Crystal & Space group & System & Functional & Remark & Result & experimental value \\
\hline
zinc-blende AlAs & - & -0.75% (110) biaxial strain & LDA & - & energy relative to the unstrained cell 1.243 meV/atom; mean in-plane stress, positive in tension -1.161 GPa & - \\
monoclinic In2AlRhMg2 & C2/m, monoclinic & - & HSE06 & - & volume 19.6 Å³ per atom & - \\
monoclinic Bi2Te3 & C2/m, monoclinic & - & r2SCAN+D4 & - & volume 35.3 Å³ per atom & Bi2Te3 (R-3m): volume 33.87 Å³/atom (diffraction) \\
SrMg2AuAg & Fmm2 & - & LDA & - & volume 22.7 Å³ per atom & - \\
K3Na6As2P & Immm & +3% biaxial strain in the (010) plane, other dimensions held & PBEsol & - & energy relative to the unstrained cell 6.691 meV/atom; mean in-plane stress, positive in tension 1.381 GPa & - \\
monoclinic Li3NaCs2F6 & C2, monoclinic & - & HSE06 & doubtful: it includes the strain energy of another functional's geometry & energy of formation -2.85 eV per atom & - \\
monoclinic CaBa2B2Se6 & C2/m, monoclinic & - & SevenNet-l3i5+D3(BJ) (machine-learned potential) & - & bulk modulus 32 GPa & - \\
rhombohedral SnB2TiS6 & R-3, rhombohedral & - & SevenNet-l3i5 (machine-learned potential) & - & elastic constant C44 14.57 GPa; Poisson's ratio (Hill average) 0.304; longitudinal speed of sound in a polycrystal 4.737 km/s; transverse speed of sound in a polycrystal 2.515 km/s; elastic Debye temperature 306.9 K & - \\
monoclinic Al2Cd3ZnSr2Si2 & C2, monoclinic & - & SG4 & - & volume 21.7 Å³ per atom & - \\
tetragonal InZrMg2 & P4/mmm, tetragonal & - & HSE06 & doubtful & mean Fermi velocity 5.307 10⁵ m/s & - \\
trigonal PbCdSeTe & P3m1, trigonal & at 1.5 gigapascals & vdW-DF3-opt1 & - & volume 31.5 Å³ per atom & - \\
MgBeGe2Sb4 & I-4 & - & HSE06 & - & calculated band gap 0.62 eV & - \\
LuSeCl & F-43m & - & PBEsol+SOC & - & hole mass (harmonic mean over directions) 0.595 m_e & - \\
ramsdellite TiO2 & Pnma, orthorhombic & at 5 gigapascals & r2SCAN+rVV10 & - & volume 10.5 Å³ per atom & TiO2 (Pnma) at ambient pressure: volume 11.43 Å³/atom (diffraction) \\
1T-PtS2 & P-3m1, trigonal & -3% (10-10) biaxial strain & rVV10 & without LO-TO splitting & top optical phonon 328 cm⁻¹ & PtS2 (P-3m1): highest zone-centre phonon 343 cm⁻¹ (film, Raman) \\
SrAg2GaSi & C2 & - & r2SCAN & - & lattice constant a 6.221 Å; lattice constant b 11.03 Å; lattice constant c 4.260 Å; density 6.247 g/cm³; mean distance to the nearest neighbour 2.734 Å; mean distance from Si to its 8 nearest neighbours 2.882 Å & - \\
triclinic Sn2Hg3Cs2S8 & P-1, triclinic & - & HSE12s & - & calculated smallest direct gap 2.865 eV & - \\
anti-ThCr2Si2-type BiLa2O2 & - & sheared by +3.38% between the [001] and [100] axes & PBEsol & - & density of states within about 0.2 eV of the Fermi level 0.157 states/eV per atom; energy relative to the unstrained cell 2.058 meV/atom; shear stress 0.853 GPa & - \\
rhombohedral AuAg3TeSe & R3, rhombohedral & -0.8% (0001) biaxial strain & HLE16 & - & calculated smallest direct gap 1.240 eV & - \\
monoclinic Al2S3 & Cm, monoclinic & - & AFQMC & - & cohesive energy 4.530 eV/atom & Al2S3 (P61): cohesive energy 4.59 eV per atom (heats of formation) \\
orthorhombic AlPd2La & Pmmn, orthorhombic & - & PBEsol & - & resistivity at 300 K 25.7 μΩ cm & - \\
tetragonal Ni2P & I4/mcm, tetragonal & at 8 gigapascals & HSE06 & - & density of states within about 0.2 eV of the Fermi level 0.317 states/eV per atom & - \\
monoclinic BaSrO4 & C2/m, monoclinic & - & r2SCAN+D3(BJ)-ATM & - & static permittivity 13.0 & - \\
orthorhombic Zn4MgS3Te2 & Imm2, orthorhombic & -1% strain applied along the [100] axis & HSE06 & - & calculated band gap 1.88 eV & - \\